First-principles data

Calculations on AuMoTa in P21/m, No. 11 with r2SCAN yield a volume per atom of 17 Å3/atom.

With r2SCAN, we obtain for LaNiZn in C2/m a volume per atom of 20 Å3/atom.

Calculations on LiSr2ScSi2 in Ibam with r2SCAN yield a volume per atom of 26 Å3/atom.

With r2SCAN, we obtain for TiZnAc2O6 in P4mm, No. 99 a volume per atom of 13 Å3/atom.

Calculations on PtPd3As8 in R-3, No. 148 with r2SCAN yield a volume per atom of 18 Å3/atom.

With r2SCAN, we obtain for PdRuLaSi2 in I-4m2, No. 119 a volume per atom of 18 Å3/atom.

Calculations on Rb2HgSnSe4 in I-42m with r²SCAN+rVV10 yield a volume per atom of 30 Å3/atom.

With r2SCAN, we obtain for Al2NiFe in P4/mmm, No. 123 a volume per atom of 12 Å3/atom.

With r2SCAN, we obtain for Zn3NiSc4 in P4/mmm, No. 123 a volume per atom of 18 Å3/atom.

Calculations on α-ScO(OH) in Pnma with r2SCAN yield a volume per atom of 10 Å3/atom.

Calculations on K2B2Se7 in C2/c, No. 15 with r²SCAN+rVV10 yield a volume per atom of 26 Å3/atom. In experiments on K2B2Se7 (C2/c), the volume is 25.83 Å³/atom (diffraction).

With r²SCAN+U, we obtain for Np3MgK2O12 in P-1, No. 2 a volume per atom of 18 Å3/atom.

Calculations on Ni2RuInB in P4/mmm with r2SCAN yield a volume per atom of 12 Å3/atom.

Calculations on Zn15Ru2La2 in R-3m, No. 166 with r2SCAN yield a volume per atom of 16 Å3/atom.

Calculations on Mg4HfIn5 in P4/mmm with r2SCAN yield a volume per atom of 22 Å3/atom.

Calculations on C12H23NO6 in P1, No. 1 with r²SCAN+rVV10 yield a volume per atom of 8 Å3/atom. Measurements on it find a volume of 8.85 Å³/atom (170 K, diffraction).

Calculations on Al3ZnCr8 in P4/mmm, No. 123 with r2SCAN yield a volume per atom of 13 Å3/atom.

Calculations on C16H15FN2O4 in P-1 with r²SCAN+rVV10 yield a volume per atom of 10 Å3/atom.

With r²SCAN+rVV10, we obtain for C6H2N3O7Tl in P21/c, No. 14 a volume per atom of 12 Å3/atom. Experiment gives it a volume of 12.70 Å³/atom (diffraction).

Calculations on NaFeTiTe3 in P-1 with r2SCAN yield a volume per atom of 26 Å3/atom.

Calculations on BiAu2Sr2P in P-6m2, No. 187 with r²SCAN+rVV10 yield a volume per atom of 26 Å3/atom.

Calculations on Ag2PSe4 in Cmcm, No. 63 with r2SCAN yield a volume per atom of 24 Å3/atom.

Calculations on AuAgPt2Sc4 in R-3m, No. 166 with r2SCAN yield a volume per atom of 19 Å3/atom.

With r2SCAN, we obtain for Pd3NiZr3As4 in Pm, No. 6 a volume per atom of 18 Å3/atom.